Computed values

When bulk CuI (F-43m) is measured, the band gap is 3.0 eV. hybrid DFT (HSE06) gives the (10-10) surface of wurtzite CuI (P63mc) (14.9 Å film) a theoretical Eg of 2.8 eV. DFT (PBEsol) predicts that NaPdPb (Fmmm) has a theoretical Eg of 0.0 eV. DFT (PBE) gives Nb3TaO10 (Pm, No. 6) a theoretical Eg of 2.0 eV. In experiments on BAs (cubic, F-43m), the band gap is 2.1 eV (single crystal, (110) face, approximate, interior of cleaved surface, p-type, possible tip-induced band bending, scanning tunnelling spectroscopy). HSE03 gives a (110) slab of cubic boron monoarsenide (F-43m, No. 216) (8.5 Å film) a theoretical Eg of 1.0 eV. Measurements on bulk As2Se3 (amorphous) find an optical gap of 1.76 eV (298 K, Tauc gap). LDA (VWN) gives a sheet of As2Se3 (R-3m) (1 layer) a theoretical Eg of 0.7 eV. Experiment gives Ga0.75Al0.25As (alloy, F-43m) a band gap of 1.81 eV (film, 300 K, direct, reflectivity). DFT (PBEsol) predicts that a (11-20) slab of AlGa3As4 (P3m1, No. 156) (10.0 Å film) has a theoretical Eg of 1.2 eV. HSE06@PBE predicts that Ga2AlAs3 (Cmc21, No. 36) has a theoretical Eg of 1.7 eV. In experiments on bulk Mg3P2 (Ia-3), the band gap is 1.6 eV (approximate value). LAK gives a (11-20) slab of trimagnesium diphosphide (P-3m1, No. 164) (8.3 Å film) a theoretical Eg of 1.6 eV. DFT (r2SCAN) gives a (110) slab of AlCo2Ta (P4/mmm, No. 123) (7.9 Å film) a theoretical Eg of 0.0 eV. When bulk ZrO2 (phase not stated) is measured, the band gap is 5.8 eV. HSE06@PBE predicts that a (001) slab of anatase-type zirconium oxide (I41/amd, No. 141) (8.1 Å film) has a theoretical Eg of 5.2 eV. HSE06@PBE predicts that ZnBeSTe (Cm, No. 8) has a theoretical Eg of 2.5 eV. HSE03 gives Na4K4AsPCl2 (Pm, No. 6) a theoretical Eg of 0.4 eV. HSEsol gives a (11-20) slab of CrNaSe2 (R-3m, No. 166) (7.3 Å film) a theoretical Eg of 1.0 eV. HSE06@PBE gives a (100) slab of AuKS (Cmcm, No. 63) (12.5 Å film) a theoretical Eg of 3.0 eV. DFT (r2SCAN) predicts that AlIn2GaAs4 (P-42m) has a theoretical Eg of 0.7 eV. DFT (PBE) predicts that PtSnSe4 (C2/c, No. 15) has a theoretical Eg of 0.0 eV. hybrid DFT (HSE06) gives a two-dimensional (2D) nanosheet of boron nitride a theoretical Eg of 5.6 eV. DFT (PBE) gives a two-dimensional (2D) nanosheet of indium(II) telluride a theoretical Eg of 1.3 eV. In experiments on CdAgAsS3 (C2/c), the band gap is 2.2 eV (powder). WC predicts that CdAgAsS3 (Cc, No. 9) has a theoretical Eg of 1.5 eV. HSE06@PBE gives GeSiO4 (P21, No. 4) a theoretical Eg of 6.5 eV. hybrid DFT (HSE06) predicts that HfSi3O8 (C2) has a theoretical Eg of 6.8 eV. DFT (PBE) predicts that a (110) slab of L10 ZnNi (P4/mmm, No. 123) (5.8 Å film) has a theoretical Eg of 0.0 eV. AM05 predicts that Cu5Pd (C2/m, No. 12) has a theoretical Eg of 0.0 eV. hybrid DFT (HSE06) gives Sc2GeSiO7 (Cm, No. 8) a theoretical Eg of 6.5 eV. DFT-LDA predicts that a (11-20) slab of BeMgO2 (P3m1, No. 156) (10.5 Å film) has a theoretical Eg of 3.4 eV. HSE06@PBE predicts that a two-dimensional (2D) nanosheet of Bi2Sb2S3Te2Se (Cm, No. 8) (1 layer) has a theoretical Eg of 1.3 eV. In the lab, Al0.25Ga0.75N (alloy) shows an optical gap of 4.2 eV (film, nanostructure, 10 K, approximate absorption edge, waveguide layer in GaN quantum dot heterostructure, photoluminescence excitation). DFT (r2SCAN) gives Ga3AlN4 (P1, No. 1) a theoretical Eg of 2.9 eV. LDA (VWN) predicts that a two-dimensional (2D) nanosheet of WSTe (R3m, No. 160) (1 layer) has a theoretical Eg of 1.3 eV. DFT (PBEsol) gives a (10-10) slab of ZrHfN2 (R-3m, No. 166) (4.6 Å film) a theoretical Eg of 0.0 eV. HSE06@PBE predicts that a sheet of Sn2GeSe6 (C2/m) (2 layers) has a theoretical Eg of 0.9 eV. HSE06@PBE gives Li2NaRbO2 (Pmn21, No. 31) a theoretical Eg of 3.1 eV. In the lab, bulk PbI2 (hexagonal, P-3m1) shows a band gap of 2.32 eV (298 K). DFT-LDA gives the (001) surface of PbI2 (P42/mnm) (4.7 Å film) a theoretical Eg of 2.5 eV.